{"formula": "rhombohedral YAlO3", "sg": "R32", "case": "uniaxial [0001] strain of -1%", "xc": "GGA-PBEsol", "remark": "without LO-TO splitting", "highest-frequency Γ mode without LO–TO splitting [cm-1]": 700}
{"formula": "rhombohedral HgSnCO", "sg": "R3m", "case": "shear strain of +3.6% between the [1-100] and [0001] directions", "xc": "MACE-MPA-0 (machine-learned potential)", "remark": "without LO-TO splitting", "highest-frequency Γ mode without LO–TO splitting [cm-1]": 558}
{"formula": "rhombohedral ordered Al1.5Ga0.5Se3", "sg": "R3", "xc": "MACE-MPA-0+D3(BJ) (machine-learned potential)", "remark": "without LO-TO splitting", "highest-frequency Γ mode without LO–TO splitting [cm-1]": 313}
{"formula": "cubic AgCu2Sb", "sg": "F-43m", "xc": "PET-OMat-S (machine-learned potential)", "remark": "without LO-TO splitting", "highest-frequency Γ mode without LO–TO splitting [cm-1]": 122}
{"formula": "FeCoPtNi", "sg": "Pmmm", "xc": "EAM (force field)", "remark": "without LO-TO splitting", "highest-frequency Γ mode without LO–TO splitting [cm-1]": 278}
{"formula": "Ag2S", "sg": "Pn-3m", "xc": "PBE+D3", "remark": "without LO-TO splitting", "highest-frequency Γ mode without LO–TO splitting [cm-1]": 373}
{"formula": "tetragonal HfTaN2", "sg": "P4/nmm", "xc": "GGA-PBE", "remark": "without LO-TO splitting", "highest-frequency Γ mode without LO–TO splitting [cm-1]": 582}
{"formula": "tetragonal rutile SnO2", "case": "shear strain of +2.4% between the [100] and [001] directions", "xc": "GGA-PBEsol", "remark": "without LO-TO splitting", "highest-frequency Γ mode without LO–TO splitting [cm-1]": 733, "experiment": "unstrained SnO2 (rutile, P42/mnm): highest zone-centre phonon = 779.5 cm⁻¹ (powder, 80 K, Raman spectroscopy)"}
{"formula": "HfSTe", "case": "freestanding sheet", "xc": "MACE-MPA-0 (machine-learned potential)", "remark": "without LO-TO splitting", "highest-frequency Γ mode without LO–TO splitting [cm-1]": 264}
{"formula": "rock-salt ScN", "sg": "Fm-3m", "xc": "LDA", "remark": "without LO-TO splitting", "highest-frequency Γ mode without LO–TO splitting [cm-1]": 320, "experiment": "ScN (Fm-3m): highest zone-centre phonon = 340.7 cm⁻¹ (film, spectroscopic ellipsometry)"}
{"formula": "rhombohedral NaPt4Sb2", "sg": "R-3m", "xc": "PET-OMAD-S (machine-learned potential)", "remark": "without LO-TO splitting", "highest-frequency Γ mode without LO–TO splitting [cm-1]": 203}
{"formula": "osbornite (TiN)", "case": "uniaxial [110] strain of +1.5%, laterally clamped", "xc": "GFN1-xTB (tight binding)", "remark": "without LO-TO splitting", "highest-frequency Γ mode without LO–TO splitting [cm-1]": 287}
{"formula": "trigonal Pb2CdS3", "sg": "P-3m1", "xc": "GGA-PBE", "remark": "without LO-TO splitting", "highest-frequency Γ mode without LO–TO splitting [cm-1]": 234}
{"formula": "TaS2", "case": "freestanding sheet", "xc": "GGA-PBEsol", "remark": "without LO-TO splitting", "highest-frequency Γ mode without LO–TO splitting [cm-1]": 396}
{"formula": "PtSeTe", "sg": "P3m1", "case": "at 0.5 GPa", "xc": "PBE+D3(BJ)", "remark": "without LO-TO splitting", "highest-frequency Γ mode without LO–TO splitting [cm-1]": 190}
{"formula": "monoclinic ordered Ge0.5Sn0.5O2", "sg": "P21/c", "case": "(001) in-plane biaxial strain of +1.6%", "xc": "r²SCAN", "remark": "without LO-TO splitting", "highest-frequency Γ mode without LO–TO splitting [cm-1]": 776}